Computed values

AgVAs2S6 in P1 by r2SCAN+rVV10 -> K0 35 GPa
Hf3AsN in Cmcm by r²SCAN -> K0 183 GPa
CeNi6Zn6 in Immm by r²SCAN -> K0 141 GPa
CsAlS2 in I4/mcm by r²SCAN -> K0 25 GPa
K4OBr2 in I4/mmm by r2SCAN+rVV10 -> K0 20 GPa
ZnAs2 in P21/c by r2SCAN+rVV10 -> K0 63 GPa [measured: bulk modulus 56 GPa]
CaRhH3 in Pm-3m by r²SCAN -> K0 114 GPa
Pt6Si5 in P21/m by r²SCAN -> K0 198 GPa
Ba3Ti3O8 in P-1 by r2SCAN+U -> K0 135 GPa
Lu4CoGe8 in Pmm2 by r²SCAN -> K0 87 GPa
Cu6CrO8 in Fm-3m by r2SCAN+U+rVV10 -> K0 159 GPa
Fe5Si in P-3m1 by r²SCAN -> K0 175 GPa
rock-salt CaO in Fm-3m by r2SCAN+rVV10 -> K0 120 GPa [measured: bulk modulus 112 GPa (300 K, adiabatic)]
TiCrC2 in R-3m by PBEsol -> K0 311 GPa
Rh7Pt in Fm-3m by r²SCAN -> K0 282 GPa
CaNi4O6 in Cmcm by r²SCAN -> K0 182 GPa
cubic CsPbBr3 in Pm-3m by r²SCAN -> K0 21 GPa [measured: CsPbBr3 (orthorhombic perovskite, Pnma): bulk modulus 17.5 GPa (300 K, high-pressure synchrotron powder XRD)]
VW3 in Fm-3m by r²SCAN -> K0 291 GPa
AgVI3 in R-3 by r²SCAN -> K0 17 GPa
Sr4Hf3O10 in I4/mmm by r²SCAN -> K0 153 GPa
FeC6N2H6S2Cl2 in C2/c by r2SCAN+rVV10 -> K0 19 GPa
ZrNb3C4 in R-3m by r²SCAN -> K0 290 GPa
Mg8Pd2Pt in Immm by r²SCAN -> K0 71 GPa
Ge4Te3S in Pc by r2SCAN+rVV10 -> K0 32 GPa
ScV2O4 in I41/amd by r²SCAN -> K0 189 GPa
G-phase Ti6Ni7Al16 by r²SCAN -> K0 144 GPa
DyFeAl4 in Pmma by r²SCAN -> K0 94 GPa
PdSn4 in Ccce by PBEsol -> K0 68 GPa [measured: bulk modulus 89 GPa (powder)]
Ca2MgWO6 in P21/c by r²SCAN -> K0 150 GPa
Sc4SnS2 in Cmcm by r²SCAN -> K0 89 GPa
Cs2TlF6 in Fm-3m by r²SCAN -> K0 15 GPa
Pb4TiO6 in Cc by r2SCAN+rVV10 -> K0 36 GPa